DFT results

TiIr₂Al [I4/mmm, tetragonal] by r2SCAN+SOC -> V/N 14.2 Å^3/atom
PtCd₂ [Fm3̄m, cubic] by LDA+SOC -> mean density of states in a window of roughly ±0.2 eV centred on EF 0.320 states/eV per atom, Fermi velocity averaged over the Fermi surface 9.878 10⁵ m/s
VGa [Cmcm, orthorhombic], same cell size and shape as TaGa by r2SCAN+rVV10 -> calculated Eg 0.00 eV [expt.: unstrained VGa (phase not stated): band gap = 0 eV (a metal, no gap)]
CuAg₈ [I4/mmm, tetragonal] by GGA-PBEsol -> V/N 16.1 Å^3/atom
InAl2P3 [I-4m2], at 2 GPa by r²SCAN -> cell length a 3.936 angstrom, length of lattice vector c 16.72 angstrom, D_calc 3.356 g/cc, average nearest-neighbor distance 2.386 angstrom, shortest bond length from P to its first coordination sphere 2.358 angstrom, distance from phosphorus to the furthest atom in its first coordination sphere 2.509 angstrom
Zn2SiO4 [Imma] by HISS -> calculated minimum direct band gap 5.392 eV [expt.: Zn2SiO4 (willemite, R-3): band gap = 5.4 eV]
TaWMo₂N₄ [Pmm2, orthorhombic] by GGA-PBEsol -> E_form -0.67 eV per atom
Sr4NiPtCu2P4 [Imm2], +2% biaxial strain in the (001) plane by GGA-PBEsol -> energy relative to the unstrained structure 7.468 meV per atom, average in-plane stress (tensile positive) 2.950 GPa
PdCu₄As [F4̄3m, cubic] by HSE06 -> V/N 13.5 Å^3/atom
Lu₂Sc₂N₂O₃ [Cm, monoclinic] by SevenNet-l3i5 (machine-learned potential) -> Voigt–Reuss–Hill shear modulus 50.33 GPa, Young's modulus (Voigt–Reuss–Hill average) 132.8 GPa, largest normal-mode wavenumber at the simulation cell's Brillouin-zone center 712.3 cm^-1, excess enthalpy over a mechanical mixture of C2/m Lu₄N₂O₃ and C2/m Sc₄N₂O₃ 5.511 meV per atom, ν (Hill average) 0.319, polycrystalline longitudinal sound velocity 5.216 km s⁻¹
MgAl₂HfO₆ [R3, rhombohedral] by r²SCAN -> static k value 12.5
La₂Mn₂O₃S₂ [I4/mmm, tetragonal] by rev-vdW-DF2+SOC (remark: not the ground state) -> net spin moment 1.04 Bohr magnetons per atom
NiAs-type titanium(II) sulfide, -2.4% uniaxial deformation along [11̄00] by PBEsol+DMFT -> maximum long-time d-shell magnetic moment in the paramagnetic phase 0.159 μ_B, largest instantaneous d-shell magnetic moment 1.617 μ_B, mass enhancement m*/m 1.260
YAgTe₂ [P2/m, monoclinic] by GGA-PBEsol -> E_form -0.89 eV per atom
Li2O [P42/mnm], +2% biaxial strain in the (001) plane by GGA-PBEsol -> V/N 9.7 Å^3/atom [expt.: unstrained Li2O (Fm-3m): volume = 8.22 Å³/atom (diffraction)]
AgRuGa [Pmmm, orthorhombic] by HSE06 -> V/N 18.2 Å^3/atom
Ni2CuAl4 [I4/mmm], on the lattice of Ni2CuZn4 by r2SCAN+rVV10 -> calculated Eg 0.00 eV
Na2Mg2SbAs [P4mm], 1 + 1 superlattice by HSE06 -> E_form -0.66 eV per atom
C2HgN2S2 [P21/c], on the lattice of C2HgN2Se2 by MN12-SX -> calculated Eg 3.88 eV
Sr₂Ca₂Mg₂Sb₂AsP [Cm, monoclinic] by HSE06 -> calculated Eg 1.34 eV
lithium aluminum telluride [I4̄2d, tetragonal] by CAM-B3LYP -> calculated Eg 5.83 eV
ZrTaPt [P4/nmm, tetragonal] by r²SCAN -> D_calc 13.59 g/cc, average nearest-neighbor distance 2.821 angstrom, cell length a 3.195 angstrom, length of lattice vector c 11.18 angstrom, mean distance between the tantalum site and the 14 closest atoms 2.998 angstrom
KNaTl₂I₄ [P2/m, monoclinic] by r²SCAN (remark: doubtful) -> electron effective mass 0.40 m_0
molybdenum dinitride [P6̄m2, hexagonal], ε_biax = -3% in the (0001) plane, all other strains zero by rVV10 -> energy relative to the unstrained structure 39.57 meV per atom, average in-plane stress (tensile positive) -22.76 GPa
Al₂Ga₃P₃Se₃ [Pm, monoclinic] by HSE06 -> average distance from Ga to its 4 nearest neighbors 2.392 angstrom, average distance from Al to its 4 nearest neighbors 2.388 angstrom
TaWNb [Amm2, orthorhombic] by GGA-PBEsol -> polycrystalline longitudinal sound velocity 4.537 km s⁻¹, transverse acoustic velocity vT in polycrystalline form 1.972 km s⁻¹, Debye temperature from elastic constants 258.9 K
LuTiSbO₆ [P312, trigonal] by HSE06 -> calculated Eg 4.55 eV
Heusler ScCo₂Sn, at 5 GPa by HISS -> mean density of states in a window of roughly ±0.2 eV centred on EF 0.356 states/eV per atom, spin polarization near the Fermi level -50.28 %, maximum site-projected spin moment 1.826 μ_B [expt.: ScCo2Sn (Fm-3m) at ambient pressure: ordered moment = 0.55 μB (for Co, magnetization at 5 K)]
nitratine (NaNO3) [R-3c] by GGA-PBEsol -> E_form -1.05 eV per atom [expt.: formation enthalpy = -467.85 kJ/mol (298 K)]
Sr₂AuP [R3m, rhombohedral] by GGA-PBEsol -> bulk modulus K 34 GPa
magnesium metaphosphate [P3̄1m, trigonal] by PET-OMAD-S (machine-learned potential) -> bulk modulus K 175 GPa
SrMg₆In₂ [P4/mmm, tetragonal] by TM -> mean density of states in a window of roughly ±0.4 eV centred on EF 0.418 states/eV per atom